First-principles data

r2SCAN meta-GGA predicts that KNO3 (R3m) has a mean atomic volume of 15 Å3/atom. Measurements on it find a volume of 15.53 Å³/atom (298 K, diffraction).
TASK gives SrCaMgS₃ (C2/c) a theoretical direct band gap of 4.455 eV.
HISS gives MgCd2Zn2O5 (R3m) a θ_D from elastic constants of 352.7 K.
r2SCAN+D4 gives BaSrCu₂S₂F₂ (P4mm) a formation energy of -2.3 eV per atom.
HISS predicts that MnPt₅ (Cmmm) has a net magnetic moment μ of 1.1 μB/atom.
HISS gives Rb₂AsOF₅ (I4mm) (-1% (110) biaxial strain) a theoretical band gap E_g of 6.5 eV.
r2SCAN+D3(BJ)-ATM gives Na₂MgSnSe₄ (I-4) a static ε_r of 8.
r2SCAN meta-GGA predicts that Sc₄PSe₃ (Pm-3m) (+2% (111) biaxial strain) (remark: doubtful) has a DOS near E_F (about ±0.2 eV) of 0.492 states/eV per atom.
DFT (PBEsol) gives In₂Al₂PSb₃ (P-4m2) a speed of sound (shear waves, polycrystal) of 2.380 km s⁻¹ and a θ_D from elastic constants of 255.7 K.
WC predicts that Hf₂TaCN₂ (I4mm) (at the lattice parameters of Hf₂ZrCN₂) has a DOS near E_F (about ±0.2 eV) of 0.286 states/eV per atom.
r2SCAN meta-GGA predicts that Ca₃SiO (Imma) (-3.6% strain along the [010] axis, no transverse cell relaxation) has a strain-induced change in total energy of 12.64 meV per atom and a uniaxial stress (tension positive) of -5.655 GPa.
r2SCAN+D3(BJ)-ATM+SOC predicts that La₃Au₃SbP₂H₃ (R3) has a formation energy of -0.9 eV per atom.
vdW-DF-C09 predicts that In₂Al₂P₃As (Pmm2) (remark: doubtful: it includes the strain energy of another functional's geometry) has a formation energy of -0.4 eV per atom.
rev-vdW-DF2 predicts that Pb2SrHf2O7 (I4/mmm) (remark: doubtful: it includes the strain energy of another functional's geometry) has a formation energy of -2.8 eV per atom.
DFT (PBEsol) predicts that τ-MnAl (-2.4% (110) biaxial strain) has a lowest zone-center optical phonon frequency (negative if imaginary) of 289.6 1/cm.
HSE06@PBE predicts that NaInSe2 (R-3m) has a theoretical direct band gap of 2.067 eV.
r2SCAN meta-GGA predicts that CuZrSe₂ (P-3m1) has a formation energy of -1.0 eV per atom.
PET-OMat-S (machine-learned potential) gives ZrPt₆Si₄ (P-6m2) (remark: without LO-TO splitting) a maximum zone-center phonon frequency (no LO-TO splitting) of 431 1/cm.
HSE06 hybrid DFT gives LaHf₂Cu₃In₆ (C2/m) a DOS near E_F (about ±0.4 eV) of 0.359 states/eV per atom.
PET-OMat-S (machine-learned potential) gives PtCu2Al4 (Cmmm) a formation energy of -0.5 eV per atom.
MACE-MPA-0 (machine-learned potential) gives Ag₃PS₂Te₂ (C2) (remark: doubtful: it relaxed to a cell whose proportions differ from the given one's by over 8%; without LO-TO splitting) a maximum zone-center phonon frequency (no LO-TO splitting) of 456 1/cm.
rVV10 predicts that TiSn2Se6 (C2/m) (-3.6% uniaxial strain along [010], other dimensions held) has a lowest zone-center optical phonon frequency (negative if imaginary) of 34.08 1/cm.
PET-MAD-S 1.6 (machine-learned potential) gives YZrAs (P4/nmm) (remark: without LO-TO splitting) a maximum zone-center phonon frequency (no LO-TO splitting) of 259 1/cm.
DFT (PBEsol) predicts that SrCd₂Ag₃ (P6/mmm) has a lowest zone-center optical phonon frequency (negative if imaginary) of 20.47 1/cm, a basal-plane resistivity due to electron-phonon scattering at room temperature of 13.25 μΩ·cm, a ρ_ph(300 K) along c of 6.491 μΩ·cm, an electron-phonon interaction constant lambda of 0.319 and an average distance an electron travels between collisions at room temperature of 13.61 nm.
HSE06 hybrid DFT predicts that Sc2GaN3 (I4/mmm) (+1% biaxial strain in the (001) plane) has a mean atomic volume of 11 Å3/atom.
PET-OMat-S (machine-learned potential) predicts that ordered Sn₁.₅Ge₁.₅C₂ (R3m) (remark: without LO-TO splitting) has a maximum zone-center phonon frequency (no LO-TO splitting) of 850 1/cm.
r2SCAN meta-GGA gives Na₂Rb₂SSe (P4mm) a formation energy of -1.0 eV per atom.
optPBE-vdW gives Fr₂K₂OCl₂ (I4/mmm) a single-crystal elastic constant C33 of 27.33 GPa, a single-crystal elastic constant C44 of 0.55 GPa and a Voigt-Reuss-Hill Poisson ratio ν_VRH of 0.367.
HSE06+D3 predicts that ZrP₂O₆F₂ (P-3m1) has a theoretical band gap E_g of 6.1 eV.
HISS+SOC gives CaMg₃Au₄ (P4/mmm) a DOS near E_F (about ±0.2 eV) of 0.247 states/eV per atom.
HSE06 hybrid DFT predicts that Ti₅Al₂ (C2/m) has a DOS near E_F (about ±0.2 eV) of 0.591 states/eV per atom, a Voigt–Reuss–Hill shear modulus of 67.38 GPa, a VRH Young's modulus of 170.9 GPa, a Voigt-Reuss-Hill Poisson ratio ν_VRH of 0.269, a longitudinal wave velocity of the polycrystalline aggregate of 7.110 km s⁻¹ and a speed of sound (shear waves, polycrystal) of 3.999 km s⁻¹.
r2SCAN meta-GGA gives Fe₅Ni (P4/mmm) (-1.5% uniaxial deformation along [001]) (remark: not the ground state) a mean strain normal to the load axis of 0.569 %.